Calculated properties

W3MoO12 in Pmm2, under biaxial strain of +0.75% in the (100) plane by DFT (PBEsol) -> computed smallest direct gap 0.320 eV
GaI3O9 in P63 by DFT (PBE) -> volume 15.5 Å³ per atom [measured: volume 14.56 Å³/atom (290 K, diffraction)]
CuInSn in I4mm, at 2 GPa by r2SCAN meta-GGA (remark: doubtful) -> density of states within about 0.2 eV of the Fermi level 0.449 states/eV per atom, mean Fermi velocity 9.854 10⁵ m/s
PtZrTiS6, two-dimensional crystal by HSE06 hybrid DFT -> ionization potential 6.75 eV
MgW in Cmmm, -3% biaxial strain in the (010) plane, other dimensions held by PET-OMat-S (machine-learned potential) (remark: without LO-TO splitting) -> highest zone-center phonon frequency 338 cm⁻¹
InAs in P63mc, with the lattice vectors of InP by MACE-MPA-0+D3(BJ) (machine-learned potential) -> elastic constant C44 15.83 GPa, Poisson's ratio (Hill average) 0.406, longitudinal speed of sound in a polycrystal 4.267 km/s, transverse speed of sound in a polycrystal 1.696 km/s, elastic Debye temperature 193.4 K [measured: unstrained InAs (F-43m): Poisson's ratio 0.282 (isotropic average of measured elastic constants), longitudinal speed of sound 4.2 km/s, transverse speed of sound 2.35 km/s, Debye temperature 249 K (bulk value)]
orthorhombic LaGaO3 by CHGNet 0.3.0 (machine-learned potential) -> volume 12.2 Å³ per atom [measured: volume 11.78 Å³/atom (diffraction)]
zinc-blende ZnS in F-43m, +2.25% shear strain between [001] and [110] by PET-MAD-S 1.6 (machine-learned potential) -> lowest optical phonon at the zone centre (negative if imaginary) 274.6 cm⁻¹
K3Sb2Cl9 in P321, under biaxial strain of +1.5% in the (0001) plane by r2SCAN meta-GGA -> lattice constant a 7.633 Å, lattice constant c 9.121 Å, density 2.453 g/cm³, mean distance to the nearest neighbour 2.729 Å, shortest distance from K to its first shell of neighbours 3.083 Å, longest distance from K to its first shell of neighbours 3.486 Å
TaNbN2 in P-6, under biaxial strain of -0.5% in the (0001) plane by DFT (PBEsol) -> lattice constant a 5.163 Å, lattice constant c 5.801 Å, density 11.23 g/cm³, mean distance to the nearest neighbour 2.069 Å, shortest distance from Nb to its first shell of neighbours 2.034 Å, longest distance from Nb to its first shell of neighbours 2.163 Å
Li6PAs in P-6m2, +4.5% biaxial strain in the (10-10) plane, other dimensions held by DFT (PBEsol) -> computed band gap 0.61 eV
NbFeSb half-Heusler by r2SCAN meta-GGA -> formation energy -0.27 eV per atom
ZnSnO2 in I4mm by HSE06 hybrid DFT -> computed smallest direct gap 2.220 eV
LiCuBr2 in Pmn21 by DFT (PBEsol) -> computed smallest direct gap 1.408 eV
tetragonal BaTiO3 in P4mm by HSE06 hybrid DFT -> computed band gap 3.27 eV [measured: band gap 3.3 eV (perovskite, approximate)]
TaWMo2Si8 in Cmm2, pressurized to 6 GPa by DFT (PBEsol) -> computed band gap 0.00 eV
MnRh2Ge in Fm-3m, on the lattice of MnCo2Ge by DFT (PBE) -> density of states within about 0.2 eV of the Fermi level 0.511 states/eV per atom, mean Fermi velocity 3.698 10⁵ m/s, spin polarisation near the Fermi level -15.37 %, largest spin moment on one atom 3.471 μB, Drude plasma energy (mean over directions) 4.771 eV, resistivity times mean free path, ρλ (mean over directions) 11.66 10⁻¹⁶ Ω m²
Zn2PCl in P3m1 by PBE+D3(BJ) -> shear modulus (Hill average) 14.24 GPa, Young's modulus (Hill average) 38.14 GPa, elastic constant C11 90.75 GPa, elastic constant C12 57.50 GPa, elastic constant C13 13.85 GPa, elastic constant C33 45.72 GPa
LiCdCoF6 in P-31c, treated as non-magnetic by HSE03 (remark: doubtful: it includes the strain energy of another functional's geometry) -> energy relative to the ferromagnetic start 123.1 meV per Co atom
Li2Te in Fm-3m, pressurized to 4 GPa by PET-OMat-S+D3(BJ) (machine-learned potential) -> volume 19.2 Å³ per atom [measured: Li2Te (Fm-3m) at ambient pressure: volume 22.93 Å³/atom (diffraction)]
Mg2Pb3Se5 in I4/mmm, +1.6% uniaxial deformation along [100] by PET-OMat-S (machine-learned potential) -> energy relative to the unstrained cell 1.140 meV/atom, uniaxial stress, positive in tension 0.847 GPa
In6PAs2Sb3 in P3m1 by DFT (PBEsol) -> shear modulus (Hill average) 23.53 GPa, Young's modulus (Hill average) 60.89 GPa, elastic constant C11 85.07 GPa, elastic constant C12 32.72 GPa, elastic constant C13 28.44 GPa, elastic constant C33 93.05 GPa
ZrTaSi2 in P4/mmm by DFT (PBEsol) -> elastic Debye temperature 354.4 K
Ge2SSe in Pmn21, -1% uniaxial deformation along [100] by rev-vdW-DF2 -> longest distance from S to its first shell of neighbours 2.484 Å, mean transverse strain 0.585 %
InGe2TaTe8 in Cm, +1.5% uniaxial deformation along [010] by rev-vdW-DF2 -> computed band gap 0.00 eV
WHf2ReS5Se3 in Pm by r2SCAN meta-GGA -> density of states within about 0.4 eV of the Fermi level 0.345 states/eV per atom
YPd2Sb2 in P4/nmm by DFT (PBEsol) (remark: doubtful: it includes the strain energy of another functional's geometry) -> formation energy -0.75 eV per atom
Tl3CoF6 in I4/mmm by PBE+U -> lattice constant a 6.490 Å, lattice constant c 9.024 Å
NaBaZrBiO6 in F-43m, +2.4% equibiaxial strain in (001), other strain components zero by DFT (PBE) -> mean distance to the nearest neighbour 2.289 Å, shortest distance from Ba to its first shell of neighbours 3.002 Å, longest distance from Ba to its first shell of neighbours 3.037 Å
TiPdPt2Si3Ge in Pm by DFT (PBEsol) -> shortest distance from Pd to its first shell of neighbours 2.420 Å, longest distance from Pd to its first shell of neighbours 3.003 Å
MgZnO2 in Pmma, -2% biaxial strain in the (100) plane by PBE+D3(BJ) (remark: without LO-TO splitting) -> highest zone-center phonon frequency 605 cm⁻¹
B2NP in R3m, +2.4% uniaxial strain along [0001], other dimensions held by GFN1-xTB (tight binding) -> energy relative to the unstrained cell 8.915 meV/atom, uniaxial stress, positive in tension 12.96 GPa